We ran DFT-LDA on TlSnBi (space group P3m1) and found that its cell volume per atom is 29 Å^3/atom. We ran PET-OMat-S (machine-learned potential) on monoclinic LaYRh2In4 (space group C2/m, no. 12) (2 + 2 superlattice) and found that its Voigt–Reuss–Hill shear modulus is 27.12 GPa, its VRH Young's modulus is 73.20 GPa, its Hill-averaged Poisson ratio is 0.349, its longitudinal sound velocity v_l (polycrystalline) is 3.804 km s⁻¹, its speed of sound (shear waves, polycrystal) is 1.830 km s⁻¹ and its elastic Debye temperature θ_D is 215.7 K. We ran DFT (PBEsol) on tetragonal SnSe2 (space group I-42d, no. 122) (remark: doubtful: it relaxed to a cell whose proportions differ from the given one's by over 8%) and found that its orientationally averaged effective hole mass (harmonic average) is 0.305 m₀. We ran r2SCAN meta-GGA on hexagonal ordered TiSe0.5S0.5 (space group P-6m2, no. 187) (3 + 3 superlattice) and found that its volumetric mass density is 5.375 g/cc, its average nearest-neighbor distance is 2.524 angstrom, its lattice constant a is 3.348 angstrom, its c lattice constant is 19.74 angstrom, its average distance between Se and its 6 nearest neighbours is 2.587 angstrom and its average distance between S and its 6 nearest neighbours is 2.490 angstrom. We ran r2SCAN+D3(BJ) on monoclinic TiZrSSe3 (space group Pm, no. 6) and found that its strong optical absorption onset E_onset at 10 μm⁻¹ is 1.080 eV, its R(589 nm) is 44.39 %, its real part of the complex refractive index at 589 nm is 2.743, its 589 nm extinction coefficient is 2.392, its real part of the complex refractive index at 193 nm is 1.547 and its 193 nm extinction coefficient is 1.828. We ran DFT (PBEsol) on hexagonal AgAuIn4 (space group P-6m2, no. 187) (1 + 1 superlattice) and found that its bulk modulus is 60 GPa. We ran DFT (PBEsol) on orthorhombic ordered Sn0.125Ge0.125Si0.75 (space group P222_1, no. 17) (2 + 2 superlattice) and found that its electron band mass is 0.27 m₀. We ran r2SCAN meta-GGA on monoclinic Y10BC (space group P2/m, no. 10) (1 + 1 superlattice) and found that its electronic density of states near the Fermi level (within about 0.4 eV) is 1.301 states/eV per atom. Experimentally, TiIr (P4/mmm) has a volume of 14.74 Å³/atom (diffraction). We ran SevenNet-l3i5 (machine-learned potential) on tetragonal TiIr (space group P4/mmm, no. 123) and found that its cell volume per atom is 15 Å^3/atom. When hexagonal RbGaAsH (space group P6_3mc, no. 186) is calculated with optB88-vdW (remark: doubtful: it includes the strain energy of another functional's geometry), the formation energy is -0.5 eV/atom. When HgGeSe (space group Pmmn) is calculated with DFT (PBEsol), the average nearest-neighbor distance is 2.716 angstrom, the lattice constant a is 3.734 angstrom and the lattice parameter b is 5.514 angstrom. We ran r2SCAN+D3(BJ) on trigonal Ba2AlGaSn2H2 (space group P3m1, no. 156) (2 + 2 superlattice) (remark: doubtful: it includes the strain energy of another functional's geometry) and found that its formation energy is -0.6 eV/atom. When monoclinic YGaGe (space group P2/m, no. 10) (1 + 1 superlattice) is calculated with PET-OMAD-S (machine-learned potential), the formation energy is -0.6 eV/atom. We ran HSE06 hybrid DFT on ZrNi2Si2 (space group I4/mmm) (remark: doubtful: it includes the strain energy of another functional's geometry) and found that its formation energy is -0.9 eV/atom. When monoclinic MgSiN2 (space group Cm, no. 8) is calculated with DFT (PBEsol) (remark: doubtful), the electron band mass is 0.49 m₀. When MgYCuAsP (space group P3m1) (2 + 2 superlattice) is calculated with r2SCAN meta-GGA, the bulk modulus is 81 GPa. We ran HSE06 hybrid DFT on wurtzite-derived Mg2SbN3 (space group Cmc2_1, no. 36) and found that its orientationally averaged effective hole mass (harmonic average) is 0.571 m₀. When a two-dimensional crystal of Ca2In2S5 (two layers, turned 180°, S over S) is calculated with GW (G₀W₀@r2SCAN), the calculated VBM–CBM gap is 2.4 eV. We ran MACE-MPA-0 (machine-learned potential) on Hf4V (space group C2/m) and found that its cell volume per atom is 21 Å^3/atom. When cubic CoNi3S4 (space group P-43m, no. 215) is calculated with DFT (PBEsol), the volumetric mass density is 4.775 g/cc, the average nearest-neighbor distance is 2.175 angstrom, the lattice constant a is 5.018 angstrom and the average distance between S and its 4 nearest neighbours is 2.176 angstrom. We ran r2SCAN meta-GGA on tetragonal B2AsP (space group P-4m2, no. 115) (4 + 4 superlattice) and found that its cell volume per atom is 13 Å^3/atom. When tetragonal AlGaSnBi2 (space group P4/nmm, no. 129) (1 + 1 superlattice) is calculated with r2SCAN meta-GGA, the calculated VBM–CBM gap is 0.0 eV. When orthorhombic IrRhSi2 (space group Pmn2_1, no. 31) (2 + 2 superlattice) is calculated with PET-OMat-S (machine-learned potential), the cell volume per atom is 14 Å^3/atom. In experiments on PbS (Fm-3m), the band gap is 0.39 eV (300 K). We ran r2SCAN meta-GGA on galena (PbS) and found that its calculated VBM–CBM gap is 0.7 eV.